Pb3HgTe4 (P1), P1 order with 46% unlike pairs; GFN1-xTB (tight binding) (remark: doubtful); K_0 86 GPa
TiRuAl (Amm2), +3% uniaxial strain along [001], other dimensions held; PBEsol; density of states within about 0.4 eV of the Fermi energy 0.989 states/eV per atom; ΔE vs. the undeformed cell 9.819 meV atom⁻¹; uniaxial stress (tension positive) 7.196 GPa
UO3 (P6/mmm); PBEsol; V/N 13.4 Å^3/atom; vs measured: UO3 (Pm-3m): volume 17.82 Å³/atom (diffraction)
Sn (Cmcm); PBEsol; density of states within about 0.4 eV of the Fermi energy 0.093 states/eV per atom
LaCuGe (P-6m2), +1.5% biaxial strain in the (0001) plane; PBEsol (remark: without LO-TO splitting); highest-frequency Γ mode without LO–TO splitting 207 cm-1
TiRuBr6 (P-31m), -0.5% biaxial strain in the (0001) plane; rev-vdW-DF2; theoretical bandgap 0.60 eV
NiCr2TiO6 (R3); HSE06; m_e* 1.89 mₑ
Ti2IrSi2 (P4/mbm); TM; E_f -1.01 eV per atom
LaGe (P63/mmc), started as NiAs type; BEEF-vdW (remark: doubtful: it includes the strain energy of another functional's geometry); ΔE relative to Cmcm 353.4 meV atom⁻¹
C15 UAl2, +0.8% uniaxial strain along [001]; PBEsol (remark: without LO-TO splitting); highest-frequency Γ mode without LO–TO splitting 446 cm-1
Ag2CuInS4 (C2); r2SCAN; density of states within about 0.4 eV of the Fermi energy 0.635 states/eV per atom
AuBi (P63/mmc); r2SCAN; ρ 13.14 g/cm3; mean NN distance 2.899 Å; cell parameter a 4.602 Å; lattice constant c 5.593 Å; average Bi-site bond length (6 nearest neighbors) 3.002 Å
SrPt4O8 (R-3m); r2SCAN; V/N 15.6 Å^3/atom
RhCu3Al4 (P4/mmm); r2SCAN; V/N 13.0 Å^3/atom
CoNiCu2 (P-6m2); LDA (remark: doubtful: it includes the strain energy of another functional's geometry); E_f 0.11 eV per atom
Ta2Ag9Ni (P4/mmm); r2SCAN (remark: doubtful; without LO-TO splitting); highest-frequency Γ mode without LO–TO splitting 175 cm-1
NiO2 (P42/mnm); rVV10; net magnetization 0.17 μB per atom
Na2Nb2SeS5 (Cm), on the lattice of Ag2Nb2SeS5; PBEsol; density of states within about 0.2 eV of the Fermi energy 0.208 states/eV per atom
ZrPtAl (P-62m); PET-OMAD-S (machine-learned potential); V/N 17.4 Å^3/atom
W2RuPt9 (P4/mmm); PBEsol; density of states within about 0.4 eV of the Fermi energy 1.156 states/eV per atom; modulus of rigidity (Hill average) 111.2 GPa; Hill Young's modulus E_H 297.0 GPa; elastic stiffness constant C11 403.6 GPa; elastic stiffness constant C12 247.0 GPa; elastic stiffness constant C13 249.3 GPa
InGeTe3 (P-31m), +0.5% biaxial strain in the (0001) plane; r2SCAN+rVV10; theoretical bandgap 0.72 eV
HfTiMoCo (P4mm); TASK (remark: doubtful); net magnetization 0.12 μB per atom
Rb4In4Po3Te (Cm); PBEsol; E_f -0.55 eV per atom
ordered In0.8Ga0.2N (I-4), +2.4% biaxial strain in the (001) plane, other dimensions held; r2SCAN; mean NN distance 2.090 Å; shortest N nearest-neighbour distance 1.998 Å; maximum distance from N to its first-shell neighbors 2.203 Å